First-principles data

compound, symmetry, case, method, result, experiment
monoclinic ordered W₀.₇₅Mo₀.₂₅S₁.₂₅Se₀.₇₅, "Pm, monoclinic", -, rev-vdW-DF2, a-axis length 5.566 Å; b-axis lattice constant 3.219 Å; c-axis lattice parameter 12.74 Å; calculated density 7.598 g/cm3; mean NN distance 2.445 Å; angle between the a and c axes of the conventional cell 90.46 deg, -
hexagonal TiMoSe₂Te₂, "P6̄m2, hexagonal", "Br_Se, ε_biaxial = -0.8%, strain plane (0001) in the ordered-cell basis, doping level 1/8", PBE+D3(BJ), a-axis length 3.381 Å; c-axis lattice parameter 13.32 Å; mean dopant–neighbour distance over the 3 closest atoms 2.622 Å; volume change per atom -0.291 %, -
Pb4S3Se, Pmmm, -, r2SCAN, a-axis length 4.259 Å; b-axis lattice constant 6.032 Å; c-axis lattice parameter 8.526 Å, -
SiP, -, sheet, PBE, a-axis length 3.534 Å; b-axis lattice constant 20.56 Å; vertical distance between the top and bottom atoms 4.730 Å, -
HfSnSe3Te, P3m1, "Cl substituting for Se (site 1 of 3), 3.7% Cl", PBE+D3(BJ), a-axis length 3.821 Å; c-axis lattice parameter 12.43 Å; mean dopant–neighbour distance over the 3 closest atoms 2.820 Å; volume change per atom 0.290 %, -
trigonal In₂AlAs₂Sb, "P3m1, trigonal", -, r2SCAN, a-axis length 4.319 Å; c-axis lattice parameter 10.67 Å; calculated density 5.089 g/cm3; mean NN distance 2.623 Å; minimum atomic pair distance r_min 2.586 Å, -
trigonal ordered Ga₀.₅Al₀.₅N, "P3m1, trigonal", biaxially strained by +2% in the (0001) plane, PBE, a-axis length 3.237 Å; c-axis lattice parameter 10.17 Å, -
rhombohedral VNiF, "R3m, rhombohedral", -, PBE, a-axis length 2.620 Å; c-axis lattice parameter 17.54 Å; calculated density 6.148 g/cm3; mean NN distance 2.202 Å; minimum atomic pair distance r_min 2.084 Å, -
trigonal ordered In₀.₂₅Ga₀.₇₅Te₀.₅Se₀.₅, "P3m1, trigonal", -, PBE+D3(BJ), a-axis length 4.006 Å; c-axis lattice parameter 16.26 Å, -
PrAg2Si2, I4/mmm, -, PBE, a-axis length 4.250 Å; c-axis lattice parameter 10.77 Å; calculated density 7.049 g/cm3; mean NN distance 2.622 Å; minimum atomic pair distance r_min 2.327 Å, "a = 4.235, c = 10.68 Å (diffraction)"
ordered Sn₀.₇₅Ge₀.₂₅SSe, -, ultrathin sheet, PBEsol, a-axis length 7.336 Å; mean NN distance 2.544 Å; vertical distance between the top and bottom atoms 3.084 Å; mean S–neighbor distance (3 nearest neighbors) 2.558 Å, -
monoclinic TaMoPt₄Si₆, "Pm, monoclinic", "Ga_Si (site 3 of 6), 1 out of 12", PBE, a-axis length 5.541 Å; b-axis lattice constant 3.546 Å; c-axis lattice parameter 9.354 Å; mean dopant–neighbour distance over the 8 closest atoms 2.664 Å; volume change per atom 0.619 %, -
tetragonal ordered Ge₀.₈Si₀.₂, "I4̄m2, tetragonal", "Al_Ge (site 2 of 5), with 12.5% aluminum", PBE, a-axis length 4.006 Å; c-axis lattice parameter 28.99 Å; mean dopant–neighbour distance over the 4 closest atoms 2.516 Å; volume change per atom 1.013 %, -
rhombohedral strontium nitride chloride (Sr₂NCl), "R3̄m, rhombohedral", -, PBE, a-axis length 3.915 Å; c-axis lattice parameter 21.33 Å, "a = 3.889, c = 20.898 Å (diffraction)"
trigonal ordered In₀.₇₅Ga₀.₂₅Se₀.₇₅S₀.₂₅, "P3m1, trigonal", "Sn_In (next to 1 In and 3 S), with 16.7% tin and -2% equibiaxial strain parallel to (0001) in the ordered crystal's frame", PBE+D3(BJ), a-axis length 3.842 Å; c-axis lattice parameter 16.51 Å; mean dopant–neighbour distance over the 4 closest atoms 2.812 Å; volume change per atom -0.871 %, -
tetragonal ordered MgS₀.₅Se₀.₅, "I4̄m2, tetragonal", "N_S, 1 out of 8", PBE, a-axis length 8.149 Å; c-axis lattice parameter 11.62 Å; mean dopant–neighbour distance over the 4 closest atoms 2.068 Å; volume change per atom -3.188 %, -
tetragonal ordered KBr₀.₅I₀.₅, "P4/mmm, tetragonal", -, PBE, a-axis length 4.200 Å; c-axis lattice parameter 8.396 Å, -
tetragonal CoZrP₂, "P4/nmm, tetragonal", -, PBE, a-axis length 3.596 Å; c-axis lattice parameter 8.912 Å; calculated density 6.114 g/cm3; mean NN distance 2.440 Å; minimum atomic pair distance r_min 2.239 Å, -
monoclinic Sn₃Ge₈C, "Pm, monoclinic", -, LDA, a-axis length 7.038 Å; b-axis lattice constant 3.945 Å; c-axis lattice parameter 9.807 Å, -
WMo3S8, P-6m2, "As substituting for S (site 4 of 4), 1 in 24", rVV10, a-axis length 3.225 Å; c-axis lattice parameter 24.81 Å; mean dopant–neighbour distance over the 3 closest atoms 2.575 Å; volume change per atom 0.353 %, -
monoclinic KCu₃S₂, "C2/m, monoclinic", -, PBEsol, a-axis length 14.37 Å; b-axis lattice constant 3.828 Å; c-axis lattice parameter 8.157 Å; calculated density 4.726 g/cm3; mean NN distance 2.401 Å; angle between the a and c axes of the conventional cell 113.0 deg, "a = 14.773, b = 3.946, c = 8.182 Å (single crystal, X-ray diffraction, on the paper's own axes), density 4.46 g/cm³ (CsAg3S2 type, X-ray density, X-ray diffraction)"
monoclinic ordered BiBr₀.₅I₂.₅, "Cm, monoclinic", -, PBE+D3(BJ), a-axis length 7.503 Å; b-axis lattice constant 12.84 Å; c-axis lattice parameter 6.871 Å, -
cubic Fe₃Sn, "Fm3̄m, cubic", -, PBEsol, a-axis length 5.914 Å; calculated density 9.193 g/cm3; mean NN distance 2.561 Å; minimum atomic pair distance r_min 2.561 Å, -
monoclinic IrPtSi₂, "P2₁/m, monoclinic", -, PBE, a-axis length 5.472 Å; b-axis lattice constant 3.582 Å; c-axis lattice parameter 6.095 Å, -